Compound; Symmetry; System; Functional; Remark; Result; lab value
ZrGeS2Se2; P-3m1; -; RPA@r2SCAN; doubtful: it includes the strain energy of another functional's geometry; E_form -1.0 eV per atom; -
tin germanide SnGe7; P3m1; -; HISS+SOC; doubtful: so small a gap may close between the k-points; calculated electronic band gap 0.1 eV; SnGe7 (alloy, Fd-3m): band gap 0.49 eV (film, 4 K, photoluminescence peak)
hexagonal CdTe; -; (11-20) biaxial strain, ε = -0.75%; MS1; -; "strain energy 0.700 meV atom⁻¹; mean in-plane normal stress in the tension-positive convention -0.440 GPa"; -
Sc-Rh-Ag-Au compound ScRhAgAu; Pmmm; -; HSE06; -; N(E) within ~0.2 eV of EF 0.113 states/eV per atom; -
GaAgSSe; I2_12_12_1; -; CAM-B3LYP; -; calculated lowest direct bandgap 4.429 eV; GaAgSSe (alloy, I-42d): band gap 2.33 eV (nanostructure, UV-vis absorption edge extrapolation)
WMoNi2Ge4Si4; C222; using the Ti2MoWGe4Si4 cell parameters; PBEsol; doubtful: the cells may differ in a second way, such as a distortion that only some of them made, so their differences needn't come from the stated change; lowest optical phonon frequency at Γ (imaginary shown as negative) -99.95 1/cm; -
AgAlSe2; P3m1; +1.5% uniaxial strain along [1-100], other dimensions held; CHGNet 0.3.0 (machine-learned potential); doubtful: this method may have relaxed the cell to another structure than the given one; lowest optical phonon frequency at Γ (imaginary shown as negative) 27.76 1/cm; -
Cd3Se2Te; P3m1; -; PET-OMAD-S (machine-learned potential); -; lowest optical phonon frequency at Γ (imaginary shown as negative) 18.65 1/cm; -